First-principles data

We ran GGA-PBE on monoclinic O8 Sc1 Ta2 Y1 in C2, monoclinic (sheared by +6.75% between the [100] and [010] axes) (remark: doubtful) and found that its hole eff. mass (directional harmonic avg.) is 2.304 m0.
We ran GGA-PBEsol on AgAlGe2O6 in R-3 and found that its hole eff. mass (directional harmonic avg.) is 2.886 m0.
We ran GGA-PBE on orthorhombic Mo1 O6 W1 in Amm2, orthorhombic (remark: doubtful) and found that its hole eff. mass (directional harmonic avg.) is 1.773 m0.
When monoclinic Ge3 Si7 in Cm, monoclinic is calculated with GFN1-xTB (tight binding), the hole eff. mass (directional harmonic avg.) is 0.240 m0, the VRH shear modulus G is 42.61 GPa, the Hill Young's modulus EH is 108.8 GPa, the ν (Hill average) is 0.277 and the empirical Vickers hardness estimate is 6.433 GPa.
We ran r²SCAN on trigonal Ba3 N2 O12 Si6 in P-3, trigonal (ε_[1-100] = +2%, uniaxial) (remark: doubtful) and found that its hole eff. mass (directional harmonic avg.) is 1.942 m0.
We ran r²SCAN on matlockite-type CaFCl ((100)-plane biaxial strain: +3.6%) (remark: doubtful) and found that its hole eff. mass (directional harmonic avg.) is 1.611 m0.
We ran GGA-PBEsol on monoclinic O8 Si1 Sn1 Zn4 in C2/m, monoclinic (cell parameters taken from Cd4SnSiO8) (remark: doubtful) and found that its hole eff. mass (directional harmonic avg.) is 1.845 m0.
When trigonal Al4 S3 Se1 in P3m1, trigonal is calculated with LDA, the hole eff. mass (directional harmonic avg.) is 0.510 m0.
We ran LDA (VWN) on tungstenite (WS2) in P63/mmc, hexagonal ((0001)-plane biaxial strain: +3%) and found that its hole eff. mass (directional harmonic avg.) is 0.595 m0. In experiments on WS2 (single layer, P63/mmc), the hole mass is 0.39 m_e (monolayer, film, 300 K, parabolic fit of ARPES bands).
We ran GGA-PBEsol on hexagonal C2 In1 Nb1 in P63mc, hexagonal (cell parameters taken from InVC2) and found that its hole eff. mass (directional harmonic avg.) is 0.632 m0.
We ran LAK on tetragonal Hf1 S4 Ti1 in I-4m2, tetragonal and found that its hole eff. mass (directional harmonic avg.) is 0.976 m0.
When tetragonal Mn1 O2 in P42nm, tetragonal is calculated with r²SCAN, the hole eff. mass (directional harmonic avg.) is 1.724 m0 and the maximum spin magnetic moment on a single atom is 2.386 μB. In the lab, Mn1 O2 (P42/mnm) shows an ordered moment of 2.34 μB (for Mn).
When trigonal Mo2 Se7 Te1 W2 in P3m1, trigonal (+3% biaxial strain in (0001), no Poisson relaxation) is calculated with PBE+D3(BJ), the hole eff. mass (directional harmonic avg.) is 1.022 m0, the total energy per atom referenced to zero strain is 23.53 meV/atom and the ⟨σ∥⟩ (tension positive) is 5.929 GPa.
When rock-salt BaSe in Fm-3m, cubic (under an applied pressure of 0.5 GPa) is calculated with GGA-PBE, the hole eff. mass (directional harmonic avg.) is 0.476 m0.
We ran GGA-PBEsol on 3C-SiC in F-43m (-1.2% uniaxial strain along [001]) and found that its hole eff. mass (directional harmonic avg.) is 0.548 m0, its total energy per atom referenced to zero strain is 1.478 meV/atom and its uniaxial normal stress (compression negative) is -3.732 GPa. Measurements on unstrained SiC (3C, F-43m) find a hole mass of 0.45 m_e.
When rhombohedral C5 Si3 Zr2 in R3m, rhombohedral is calculated with GGA-PBEsol, the hole eff. mass (directional harmonic avg.) is 1.575 m0.
We ran PW91 on Pb4SSe2Te in Pm (remark: doubtful) and found that its hole eff. mass (directional harmonic avg.) is 0.231 m0.
We ran r²SCAN on PbZn5STe5 in P3m1 and found that its hole eff. mass (directional harmonic avg.) is 0.347 m0.
We ran PBE+D3 on tetragonal Cs3 H1 I2 in P4/mmm, tetragonal and found that its hole eff. mass (directional harmonic avg.) is 2.327 m0.
When rhombohedral Al1 Ga2 In1 O6 in R3, rhombohedral is calculated with GGA-PBE (remark: doubtful), the hole eff. mass (directional harmonic avg.) is 1.649 m0.
When monoclinic Al1 Ga1 In1 P3 in Cm, monoclinic (under an applied pressure of 4 GPa) is calculated with GGA-PBE, the hole eff. mass (directional harmonic avg.) is 0.273 m0.
We ran mBJ on tetragonal N8 Si1 Zr5 in I-4, tetragonal (remark: doubtful) and found that its hole eff. mass (directional harmonic avg.) is 1.797 m0.
We ran GGA-PBE on hexagonal As1 O7 Sb1 Si1 in P63, hexagonal (under an applied pressure of 20 GPa) and found that its hole eff. mass (directional harmonic avg.) is 1.316 m0.
We ran vdW-DF-cx on hexagonal La2 N2 S2 Zr1 in P-6m2, hexagonal (remark: doubtful: the gap is so narrow that the bands may be inverted) and found that its hole eff. mass (directional harmonic avg.) is 0.205 m0.